First-principles data

- CuGaSe2 [Ibam]: HSE06+D3 volume 22 Å³ per atom [experiment: CuGaSe2 (I-42d): volume 21.76 Å³/atom (293 K, diffraction)]